Calculated properties

Calculations on the (110) surface of Sc4RuPd3 (P4/mmm) (9.1 Å film) with r²SCAN (remark: doubtful) yield an average DOS within approximately ±0.2 eV of the Fermi level of 0.539 states/eV per atom.
Calculations on neutral Pd on the Sc site in Sc2PtPd (Fm-3m, cubic) (32-atom supercell, elemental reference states) with PBEsol yield a formation energy of 0.62 eV.
With vdW-DF2, we obtain for Ca2Cu2Si (C2/c) an average DOS within approximately ±0.2 eV of the Fermi level of 0.342 states/eV per atom.
Calculations on P substituting for Sb (site 6 of 8) in In3AlSb4 (Cm) (1 in 16) with PET-MAD-S 1.6 (machine-learned potential) yield a substitutional energy of -0.04 eV.
Calculations on a neutral Sn vacancy defect in YAlSn2 (P4/mmm, tetragonal) (supercell size: 32 atoms) with PBEsol yield an average DOS within approximately ±0.4 eV of the Fermi level of 0.475 states/eV per atom.
Calculations on Ir substituting for Pt (next to 2 Ag and 10 Pt) in Pt13Ag3 (P-6m2) (1 in 26) with r²SCAN yield an average DOS within approximately ±0.4 eV of the Fermi level of 1.008 states/eV per atom.
Calculations on a neutral Ta vacancy in Ta4AlSi (P4/mcc) (24-atom cell, from the pure elements) with HSE06 (remark: doubtful: it includes the strain energy of another functional's geometry) yield a formation energy of 3.57 eV.
With DD-RSH-CAM, we obtain for a neutral O vacancy (site 2 of 4) in GdBiO3 (Cm) (30-atom cell) a computed largest energy gap near the Fermi level of 2.314 eV, a computed gap between the highest occupied and lowest unoccupied levels of 2.063 eV, a net spin magnetization integrated over the cell of 42 Bohr magnetons and a largest on-site spin moment of 6.976 Bohr magnetons. As measured, undoped GdBiO3 (fluorite-type cubic, Fm-3m) has a band gap of 2.25 eV (powder, UV-Vis diffuse reflectance).